Computed values

formula  space group  theory  remark  result  lab value
Al2BaGeSi  I4mm, No. 107  r²SCAN  -  elastic shear modulus 24 GPa; Young modulus 62 GPa  -
NaSbS2  C2  r²SCAN  -  E_form -0.80 eV per atom  -
LiAuCl2  I222  HSE06  -  atomic volume 25.5 Å³/atom  -
lanthanum cobalt scandium iodide LaCoSc4I8  P4/m, No. 83  r2SCAN+U+rVV10  -  maximum local magnetic moment 1.54 μ_B; Js 0.00 T  -
cesium thallium tantalum telluride CsTl2TaTe4  I-42m, No. 121  r2SCAN+rVV10  -  E_form -0.58 eV per atom  -
lithium beryllium fluoride Li2BeF4  Fd-3m, No. 227  r²SCAN  -  elastic shear modulus 56.5 GPa; Young modulus 139 GPa  -
Co2TeO6  P4_2/mnm, No. 136  r2SCAN+U  -  mass density 6.57 g/cm^3  -
stannite ZnCu2GeSe4  -  HSE06  -  atomic volume 22.1 Å³/atom  volume = 21.73 Å³/atom (diffraction)
anhydrite III (CaSO4)  P6_422, No. 181  r²SCAN  -  atomic volume 14.8 Å³/atom  volume = 14.72 Å³/atom (diffraction)
copper nickel oxide CuNi4O5  Cmcm, No. 63  r2SCAN+rVV10  -  maximum local magnetic moment 1.57 μ_B; Js 0.00 T; ferromagnetic stabilization energy relative to the lowest competing magnetic order -98 meV per magnetic atom  -
Mn3O8H4  P1, No. 1  r2SCAN+rVV10  -  net spin moment 0.20 Bohr magnetons per atom  -
lutetium carbide Lu2C  R-3m, No. 166  r²SCAN  -  net spin moment 0.06 Bohr magnetons per atom  -
tantalum nickel silicide Ta3Ni6Si2  Im-3m, No. 229  r²SCAN  the magnetic order is undecided  net spin moment 0.14 Bohr magnetons per atom  -
sodium lithium tantalum oxide NaLiTa2O6  Immm, No. 71  PBEsol  -  theoretical direct gap Eg^dir 2.89 eV  -
Cs2BaCl4  I-42d  PBE  -  net spin moment 0.00 Bohr magnetons per atom  -
Sb2Se2S  Pnma, No. 62  HSEsol  -  theoretical direct gap Eg^dir 1.66 eV; theoretical band gap with SOC 1.46 eV; mass density 5.39 g/cm^3; decomposition energy (negative if stable) -3 meV/atom  Sb2Se2S (alloy, Pnma): band gap = 1.25 eV (nanostructure, optical absorption)